## 1T-TaS2, +2% uniaxial deformation along [11-20]
r2SCAN+D3(BJ) results
lattice constant a: 3.369 Å
lattice constant c: 5.895 Å
density: 6.939 g/cm³
mean distance to the nearest neighbour: 2.463 Å
shortest distance from Ta to its first shell of neighbours: 2.463 Å
longest distance from Ta to its first shell of neighbours: 2.473 Å
observed: unstrained TaS2 (1T, P-3m1): a = 3.365 Å; unstrained TaS2 (1s, P-3m1): density 7.1 g/cm³ (pycnometry)

## ZrIr2Au (P4/mmm), -2% uniaxial deformation along [001]
r2SCAN results
lattice constant a: 4.124 Å
lattice constant c: 3.791 Å
density: 17.33 g/cm³
mean distance to the nearest neighbour: 2.801 Å
shortest distance from Ir to its first shell of neighbours: 2.801 Å
longest distance from Ir to its first shell of neighbours: 2.916 Å

## C4H20B4Cl2N2O6 (P-1)
HSE06+D3 results
remark: doubtful: two programs disagree under rVV10
lattice constant a: 5.270 Å
lattice constant c: 9.128 Å
shortest distance from Cl to its first shell of neighbours: 2.073 Å

## BaSrAgBi (F-43m), (111) in-plane biaxial strain of +1%
r2SCAN results
lattice constant a: 8.267 Å
density: 6.370 g/cm³
mean distance to the nearest neighbour: 3.529 Å
shortest distance from Sr to its first shell of neighbours: 3.516 Å
longest distance from Sr to its first shell of neighbours: 3.601 Å
strain normal to the (111) plane: -0.748 %

## Sr3NbFe2O9 (P-3m1)
PBEsol results
lattice constant a: 5.467 Å
lattice constant c: 6.715 Å
density: 5.842 g/cm³
mean distance to the nearest neighbour: 2.081 Å

## HgZn3S2Se2 (R3m), (0001) in-plane biaxial strain of +2%
HSE06 results
lattice constant a: 4.076 Å
lattice constant c: 39.27 Å
density: 5.456 g/cm³
mean distance to the nearest neighbour: 2.425 Å
shortest distance from S to its first shell of neighbours: 2.345 Å
longest distance from S to its first shell of neighbours: 2.450 Å

## TiVGe (I4/mmm)
r2SCAN results
lattice constant a: 3.594 Å
lattice constant c: 13.94 Å
density: 6.326 g/cm³
mean distance to the nearest neighbour: 2.583 Å

## L10 MnAl
r2SCAN results
lattice constant a: 2.717 Å
lattice constant c: 3.640 Å
density: 5.063 g/cm³
mean distance to the nearest neighbour: 2.646 Å
observed: a = 2.77, c = 3.54 Å (τ, tetragonally distorted CsCl type); MnAl (τ (L1_0), P4/mmm): density 5.2 g/cm³

## LaTi2FeO6 (R3)
r2SCAN results
lattice constant a: 5.389 Å
lattice constant c: 13.64 Å
density: 5.614 g/cm³
mean distance to the nearest neighbour: 2.020 Å

## SiHCl3 (P6_3), under 2 GPa pressure
HSE06+D3 results
lattice constant a: 6.683 Å
lattice constant c: 5.727 Å
density: 2.031 g/cm³
mean distance to the nearest neighbour: 1.796 Å
mean distance from the Cl site to its first shell of neighbours: 2.021 Å

## Ti3TaAl2N2 (P-3m1)
r2SCAN results
lattice constant a: 2.971 Å
lattice constant c: 27.72 Å
density: 6.371 g/cm³
mean distance to the nearest neighbour: 2.287 Å
shortest distance from Al to its first shell of neighbours: 2.816 Å
longest distance from Al to its first shell of neighbours: 2.971 Å

## Zr3TaSn2 (P-3m1)
r2SCAN results
lattice constant a: 4.968 Å
lattice constant c: 5.971 Å
density: 9.005 g/cm³
mean distance to the nearest neighbour: 2.921 Å

## MnNi6Zn (P-6m2), -2.4% uniaxial deformation along [1-100]
r2SCAN results
lattice constant a: 4.959 Å
lattice constant c: 4.089 Å
density: 8.852 g/cm³
mean distance to the nearest neighbour: 2.453 Å
shortest distance from Ni to its first shell of neighbours: 2.433 Å
longest distance from Ni to its first shell of neighbours: 2.623 Å

## MgCd3O4 (Pmmm), -1.5% biaxial strain in the (001) plane
HSE06 results
lattice constant a: 3.193 Å
lattice constant b: 4.558 Å
lattice constant c: 6.664 Å
density: 7.285 g/cm³
mean distance to the nearest neighbour: 2.242 Å
shortest distance from Cd to its first shell of neighbours: 2.277 Å

## PdIn2F5 (P4/mmm), (001) in-plane biaxial strain of -1%
r2SCAN results
lattice constant a: 5.879 Å
lattice constant c: 4.249 Å
density: 4.874 g/cm³
mean distance to the nearest neighbour: 2.226 Å
shortest distance from F to its first shell of neighbours: 1.961 Å
longest distance from F to its first shell of neighbours: 2.124 Å

## α2-Ti3Al
r2SCAN results
lattice constant a: 5.746 Å
lattice constant c: 4.631 Å
density: 4.278 g/cm³
mean distance to the nearest neighbour: 2.809 Å
shortest distance from Ti to its first shell of neighbours: 2.804 Å
longest distance from Ti to its first shell of neighbours: 2.943 Å
observed: a = 5.765, c = 4.625 Å (α2, D0_19, at 25 at.% Al), density 4.2 g/cm³

## InGaSSe (Pmn2_1)
r2SCAN results
lattice constant a: 3.865 Å
lattice constant b: 4.898 Å
lattice constant c: 10.32 Å
density: 5.024 g/cm³
mean distance to the nearest neighbour: 2.442 Å
shortest distance from S to its first shell of neighbours: 2.387 Å

## CaC2 (I4/mmm)
PBEsol results
lattice constant a: 3.825 Å
lattice constant c: 6.346 Å
density: 2.293 g/cm³
mean distance to the nearest neighbour: 1.688 Å
shortest distance from Ca to another atom: 2.542 Å
observed: a = 3.89, c = 6.38 Å, density 2.222 g/cm³ (given as relative density)

## Cu4ZnCdAl2Te8 (Amm2), (001) in-plane biaxial strain of +1%
r2SCAN results
lattice constant a: 8.618 Å
lattice constant b: 8.603 Å
lattice constant c: 12.07 Å
density: 5.593 g/cm³
mean distance to the nearest neighbour: 2.600 Å
shortest distance from Cd to its first shell of neighbours: 2.801 Å

## SnCd2S2Se (I4mm)
r2SCAN results
lattice constant a: 4.007 Å
lattice constant c: 16.91 Å
density: 5.953 g/cm³
mean distance to the nearest neighbour: 2.738 Å
shortest distance from Sn to its first shell of neighbours: 2.724 Å
longest distance from Sn to its first shell of neighbours: 3.031 Å

## Mg2MnTeO6 (P1), parallel (FM) spin order
PBEsol results
lattice constant a: 5.203 Å
lattice constant b: 5.203 Å
lattice constant c: 5.556 Å
density: 4.958 g/cm³
mean distance to the nearest neighbour: 1.985 Å

## MnV5B8 (C2), (100) in-plane biaxial strain of -0.5%
PBEsol results
lattice constant a: 4.196 Å
lattice constant b: 13.00 Å
lattice constant c: 4.170 Å
density: 5.782 g/cm³
mean distance to the nearest neighbour: 1.931 Å
shortest distance from B to its first shell of neighbours: 1.720 Å

## In4AlN4Sb (R3m), (0001) in-plane biaxial strain of -1%
r2SCAN results
lattice constant a: 3.346 Å
lattice constant c: 53.86 Å
density: 6.334 g/cm³
mean distance to the nearest neighbour: 2.139 Å
shortest distance from Al to its first shell of neighbours: 1.857 Å
longest distance from Al to its first shell of neighbours: 2.004 Å

## NiB4 (R-3m)
r2SCAN results
lattice constant a: 2.903 Å
lattice constant c: 14.95 Å
density: 4.654 g/cm³
mean distance to the nearest neighbour: 1.754 Å
shortest distance from Ni to its first shell of neighbours: 2.067 Å
longest distance from Ni to its first shell of neighbours: 2.086 Å

## Mg2Cd3S3Te2 (R3m)
r2SCAN results
lattice constant a: 4.298 Å
lattice constant c: 52.90 Å
density: 4.340 g/cm³
mean distance to the nearest neighbour: 2.571 Å

## CaPbCu4O6 (P2_1/m)
r2SCAN results
remark: doubtful: the k-mesh, or the interpolation on it, may be too coarse
lattice constant a: 3.775 Å

## Fe2Si (P-3m1), without spin polarization
PBEsol results
lattice constant a: 3.861 Å
lattice constant c: 4.754 Å
density: 7.562 g/cm³
mean distance to the nearest neighbour: 2.342 Å
observed: Fe2Si (hexagonal, P-3m1): a = 4.052 Å; Fe2Si (phase not stated): density 7 g/cm³

## ferroelectric perovskite CdTiO3 (Pna2_1), (010) in-plane biaxial strain of -2.25%
PBEsol results
lattice constant a: 5.295 Å
lattice constant b: 5.391 Å
lattice constant c: 7.478 Å
density: 6.480 g/cm³
mean distance to the nearest neighbour: 1.993 Å
shortest distance from Ti to its first shell of neighbours: 1.927 Å
observed: CdTiO3 (Pna21): a = 5.417, b = 5.348, c = 7.615 Å (diffraction, on the paper's own axes); unstrained CdTiO3 (perovskite, Pnma): density 6.32 g/cm³

## Co8NiAg (P3m1), +1% biaxial strain in the (11-20) plane
PBEsol results
lattice constant a: 2.524 Å
lattice constant c: 20.47 Å
density: 9.465 g/cm³
mean distance to the nearest neighbour: 2.427 Å
shortest distance from Ni to its first shell of neighbours: 2.466 Å
longest distance from Ni to its first shell of neighbours: 2.524 Å

## C2GeSi (R3m), (0001) in-plane biaxial strain of -3%
r2SCAN+rVV10 results
lattice constant a: 2.808 Å
lattice constant c: 39.78 Å
density: 4.574 g/cm³
mean distance to the nearest neighbour: 1.830 Å
shortest distance from Si to its first shell of neighbours: 1.782 Å
longest distance from Si to its first shell of neighbours: 1.833 Å

## SnGe3SSe3 (Cm)
PBEsol results
lattice constant a: 13.42 Å
lattice constant b: 3.952 Å
lattice constant c: 6.860 Å
density: 5.611 g/cm³
mean distance to the nearest neighbour: 2.652 Å
β of the conventional cell: 99.81 °

## CsAgAu2Se2 (C2/m)
HSE06 results
lattice constant a: 10.31 Å
lattice constant b: 6.562 Å
lattice constant c: 6.200 Å
density: 6.295 g/cm³
mean distance to the nearest neighbour: 2.680 Å
β of the conventional cell: 94.58 °